lutetium orthotantalate (P-4m2, #115) was studied in DFT (r2SCAN), where its calculated electronic band gap equals 2.51 eV.
Within PET-OMAD-S+D3(BJ) (machine-learned potential), AsAuBrSb (R3m, #160) (remark: without LO-TO splitting) is found to have a highest-frequency Γ mode without LO–TO splitting of 306 cm⁻¹.
ordered In<sub>0.75</sub>Ga<sub>0.25</sub>Te (P3m1, #156) was studied in r²SCAN+D3(BJ), where its calculated electronic band gap equals 0.57 eV.
As measured, unstrained NiSi (Pnma) has a volume of 12.15 Å³/atom (diffraction). Within DFT (PBEsol), nickel monosilicide (Pmmn, #59) ([100] axis strained uniaxially by -0.75%) is found to have a mean atomic volume of 11.3 A^3/atom.
When TiO2 (rutile, P42/mnm) is measured, the density is 4.23 g/cm³ (natural mineral). titania (P6<sub>2</sub>22, #180) was studied in DFT (PBEsol), where its ρ<sub>calc</sub> equals 2.240 g/cm^3, its ⟨d<sub>NN</sub>⟩ equals 1.810 Å, its a equals 5.715 Å, its c lattice constant equals 6.279 Å and its shortest interatomic distance involving Ti equals 1.810 Å.
Within DFT (PBEsol), MoTa<sub>3</sub> (P2/m, #10) (cell parameters taken from W<sub>3</sub>Mo) is found to have a DOS within ~0.2 eV of E<sub>F</sub> of 0.932 states/eV per atom.
aluminium thiophosphate (I222, #23) was studied in r²SCAN+D3(BJ), where its calculated electronic band gap equals 2.82 eV.
ordered Ge<sub>0.5</sub>Si<sub>0.5</sub>O<sub>2</sub> (P-3m1, #164) was studied in DFT (PBE), where its ρ<sub>calc</sub> equals 2.370 g/cm^3, its ⟨d<sub>NN</sub>⟩ equals 1.661 Å, its a equals 5.442 Å, its c lattice constant equals 8.999 Å and its mean bond length between the Ge site and its 4 nearest neighbours equals 1.711 Å.
Within CHGNet 0.3.0 (machine-learned potential), K3NaCr2O8 (P-3m1) (+1% biaxial strain in the (10-10) plane) is found to have an elastic strain energy of -1.610 meV per atom and an average in-plane normal stress (+ tensile, − compressive) of -0.341 GPa.
Within DFT (r2SCAN), La2SiGeO7 (Cm) is found to have a formation energy from the elements of -3.14 eV atom⁻¹.
Within MS2, MoS<sub>4</sub>Ti (P2/m, #10) is found to have a DOS within ~0.2 eV of E<sub>F</sub> of 0.517 states/eV per atom.
In the lab, Si (Fd-3m) shows a volume of 20.02 Å³/atom (diffraction). simple cubic elemental silicon was studied in r²SCAN+D3(BJ), where its mean atomic volume equals 15.9 A^3/atom.
Ag<sub>3</sub>Au<sub>3</sub>Sn<sub>2</sub> (Pmm2, #25) (under an applied pressure of 2.5 GPa) was studied in DFT (LDA), where its DOS within ~0.2 eV of E<sub>F</sub> equals 0.306 states/eV per atom.
ordered Ga<sub>0.5</sub>Al<sub>0.5</sub>P (Pmn2<sub>1</sub>, #31) ((001) in-plane biaxial strain of +3%) was studied in GFN1-xTB (tight binding), where its elastic strain energy equals 11.94 meV per atom and its average in-plane normal stress (+ tensile, − compressive) equals 2.821 GPa.
Experiment gives unstrained CsCdCl3 (Pm-3m) a volume of 28.12 Å³/atom (diffraction). Within DFT (PBE), cubic caesium cadmium chloride (Pm-3m, #221) ((001) in-plane biaxial strain of -1.5%) is found to have a mean atomic volume of 29.6 A^3/atom.
Within DFT (PBEsol), Al<sub>2</sub>CuNi<sub>2</sub>Ru (P-4m2, #115) (under an applied pressure of 20 GPa) is found to have an a of 3.930 Å, a c lattice constant of 5.124 Å, a ρ<sub>calc</sub> of 7.050 g/cm^3, a ⟨d<sub>NN</sub>⟩ of 2.304 Å, a shortest Ni nearest-neighbour distance of 2.324 Å and a first-shell Ni bond distance (max.) of 2.783 Å.
Within PET-OMat-S (machine-learned potential), a two-dimensional crystal of ordered AsSbS<sub>0.5</sub>Te<sub>2.5</sub> is found to have a formation energy from the elements of -0.05 eV atom⁻¹.
Within WC, Ge<sub>4</sub>Ni<sub>3</sub>Pt (Pmc2<sub>1</sub>, #26) ([100] axis strained uniaxially by +1.5%) is found to have a calculated electronic band gap of 0.00 eV.
In experiments on Mo (Im-3m), the shear modulus is 126 GPa (polycrystal, 293 K), the Young's modulus is 324 GPa (bcc), the C11 is 440.8 GPa (bcc, single crystal, 298 K) and the C12 is 179 GPa (single crystal). Within DFT (LDA), molybdenum is found to have a DOS within ~0.2 eV of E<sub>F</sub> of 0.623 states/eV per atom, an average Fermi velocity of 8.095 10⁵ m/s, a Voigt–Reuss–Hill shear modulus of 129.2 GPa, an isotropic Young's modulus in the Voigt–Reuss–Hill (VRH) scheme of 338.2 GPa, a single-crystal elastic constant C11 of 517.4 GPa and a single-crystal elastic constant C12 of 183.6 GPa.
Within HSE06@PBE, ordered Sn<sub>0.5</sub>GeSi<sub>1.5</sub>N<sub>4</sub> (Pm, #6) is found to have a calculated electronic band gap of 4.01 eV.
InNaSe (P4/mmm, #123) was studied in DFT (PBE), where its mean atomic volume equals 31.9 A^3/atom.
In the lab, Ni (Fm-3m) shows a bulk modulus of 177.3 GPa (fcc). Within DFT (PBEsol), Ni (Fm-3m) is found to have a K<sub>0</sub> of 228 GPa.
In<sub>3</sub>Na<sub>5</sub>O<sub>4</sub> (Pmm2, #25) ([010] axis strained uniaxially by +1%) was studied in revPBE, where its mean atomic volume equals 19.8 A^3/atom.
Within GFN1-xTB (tight binding), Ga2PAs (P3m1) (remark: without LO-TO splitting) is found to have a highest-frequency Γ mode without LO–TO splitting of 301 cm⁻¹.